First-principles data

BaHo₂ZnO₅ (space group Pnma) by PBE0 (remark: 4f levels left out) => calculated E_gap 5.44 eV
BaH2 (space group Pnma) by optB86b-vdW => formation energy per atom -0.61 eV/atom [experiment: formation enthalpy = -171.1 kJ/mol, or -0.5911 eV/atom (298 K)]
Li3NiCoMnO6 (space group C2) by revPBE => mean atomic volume 8.8 Å^3/atom
rocksalt ThC (space group Fm3̄m) by OFR2 => formation energy per atom -0.44 eV/atom [experiment: formation enthalpy = -125 kJ/mol (NaCl type)]
rock-salt EuS (space group Fm-3m) by PBE0 => calculated smallest direct gap 1.67 eV
MnP-type NiSi (space group Pnma) by B3LYP => formation energy per atom -0.36 eV/atom [experiment: formation enthalpy = -20.6 kcal/mol (298 K)]
CsSmGeSe4 (space group P212121) by HSEsol (remark: 4f levels left out) => calculated smallest direct gap 2.58 eV [experiment: band gap = 2.2 eV (orthorhombic)]
RbSn₂Br₅ (space group I4/mcm) by HSEsol => calculated E_gap 2.96 eV [experiment: optical gap = 3.2 eV (powder, optical spectroscopy)]